Ca6IrO (P-31m, No. 162) by SevenNet-l3i5 (machine-learned potential) => bulk modulus 32 GPa
B6Ca (Pm-3m, No. 221) by r²SCAN => bulk modulus 155 GPa; vs experiment: bulk modulus 170 GPa (powder, synchrotron XRD in a diamond anvil cell at room temperature)
Ca2NSbZn (P21/m, No. 11) by SevenNet-0 (machine-learned potential) => bulk modulus 43 GPa
YVO4 (I41/amd) by GGA-PBEsol => bulk modulus 138 GPa; vs experiment: bulk modulus 130 GPa (powder, high-pressure X-ray diffraction in nitrogen)
Al2Co2Ni (R3m, No. 160) by r²SCAN => bulk modulus 155 GPa
CrHf3N4 (R-3m, No. 166) by SevenNet-0 (machine-learned potential) => bulk modulus 236 GPa
AlCCo2Ru (P4/mmm, No. 123) by GGA-PBEsol => bulk modulus 258 GPa
Co4Ir2NiRh (P4/mmm, No. 123) by GGA-PBEsol => bulk modulus 243 GPa
As2CsHg4Rb (Pmm2, No. 25) by SG4 => bulk modulus 19 GPa
PtS8Ti3 (R-3m, No. 166) by PET-OMat-S+D3(BJ) (machine-learned potential) => bulk modulus 34 GPa
Al12AuPtSr2 (I4/mmm, No. 139) by r²SCAN => bulk modulus 79 GPa
HfLu5N6 (C2/m, No. 12) by PET-OMat-S (machine-learned potential) => bulk modulus 192 GPa
CrF6Sr (R-3m, No. 166) by DFT-LDA => bulk modulus 96 GPa
O3SrZn2 (Immm, No. 71) by r²SCAN => bulk modulus 134 GPa
In3ScSe4Te2 (Cm, No. 8) by PET-OMat-S+D3(BJ) (machine-learned potential) => bulk modulus 35 GPa
NbVPd6 (P-6m2) by MACE-MPA-0 (machine-learned potential) => bulk modulus 176 GPa